Calculations on monoclinic LaLuNb₂O₈ (Cm, #8) (-1% (001) biaxial strain) with hybrid DFT (HSE06) yield a calculated band gap of 4.43 eV.
Calculations on rocksalt magnesium selenide (Fm3̄m, #225) with DFT (PBEsol) yield a calculated band gap of 1.77 eV. When MgSe (zinc blende, F-43m) is measured, the band gap is 4.05 eV (300 K).
Calculations on trigonal CsAgHfF₆ (P312, #149) ([11̄00], [112̄0] shear strain component = +2.25%) with AK13 yield a calculated band gap of 5.59 eV.
With B3PW91, we obtain for chalcopyrite-ordered Ga₂AsSb a calculated band gap of 1.09 eV. In experiments on GaAs0.5Sb0.5 (alloy, F-43m), the band gap is 0.81 eV.
With hybrid DFT (HSE06), we obtain for tetragonal Zn₂SiO₄ (zinc silicate) (I4̄2m, #121) a calculated band gap of 4.59 eV. Experiment gives Zn2SiO4 (willemite, R-3) a band gap of 5.4 eV.
Calculations on orthorhombic In₅As₄Sb (Imm2, #44) with r2SCAN+D3(BJ)-ATM yield a calculated band gap of 0.00 eV.
With HSEsol, we obtain for GaAl6Sb7 (I-4m2) a calculated band gap of 1.49 eV.
Calculations on layered perovskite K₂SrTa₂O₇ (at 6 GPa) with DSH yield a calculated band gap of 5.11 eV. Experimentally, K2SrTa2O7 (I4/mmm) at ambient pressure has a band gap of 3.8 eV (powder, diffuse reflectance).
With hybrid DFT (HSE06), we obtain for RhPt5 (Cmmm) (-3% biaxial strain in the (010) plane) a calculated band gap of 0.00 eV.
Calculations on tetragonal BaCaSb (P4/nmm, #129) with vdW-DF3-opt1 yield a calculated band gap of 0.00 eV.
Calculations on Si2SSe3 (C2) (on the lattice of Ge2SSe3) with r2SCAN+D3(BJ)-ATM yield a calculated band gap of 2.83 eV.
With hybrid DFT (HSE06), we obtain for orthorhombic ZnCuAl (Ama2, #40) a calculated band gap of 0.00 eV.
Calculations on tetragonal ZnCdHg₂S₄ (I4̄, #82) with DFT (r2SCAN) yield a calculated band gap of 0.81 eV.
Calculations on trigonal BaSrCd₂Zn₂ (P3̄m1, #164) (in the unit cell of BaSrAg₂Zn₂) with WC yield a calculated band gap of 0.00 eV.
With hybrid DFT (HSE06), we obtain for monoclinic Si₃C (C2/m, #12) (ε_biax = +1.5% in the (001) plane, all other strains zero) a calculated band gap of 0.00 eV.
Calculations on tetragonal Mg₈Se₅S₃ (I4/mmm, #139) with DFT (PBEsol) yield a calculated band gap of 1.95 eV.
With DFT (PBEsol), we obtain for rhombohedral Sr₂AuN (R3̄m, #166) a calculated band gap of 0.49 eV.
Calculations on orthorhombic NbNi₃ (Pmmn, #59) with r2SCAN+SOC yield a calculated band gap of 0.00 eV.
With hybrid DFT (HSE06), we obtain for Al5B2P2Sb5 (R3m) a calculated band gap of 0.00 eV.
With rSCAN, we obtain for LiNbO3-type zinc metatitanate (R3c, #161) a calculated band gap of 3.27 eV. Experimentally, ZnTiO3 (R-3) has a band gap of 3.1 eV.
With hybrid DFT (HSE06), we obtain for 1T-platinum ditelluride ([11̄00], [112̄0] shear strain component = +1.5%) a calculated band gap of 0.00 eV. In experiments on PtTe2 (layered 1T, P-3m1), the band gap is 0.5 eV (monolayer, scanning tunneling spectroscopy).
Calculations on SnWS4 (P-6m2) with HSE06+D3(BJ) yield a calculated band gap of 0.36 eV.
With PBEsol+DMFT, we obtain for orthorhombic ZrCo₂In (Immm, #71) a calculated band gap of 0.00 eV.
With optB88-vdW, we obtain for Sn6SiC (P3m1) a calculated band gap of 0.00 eV.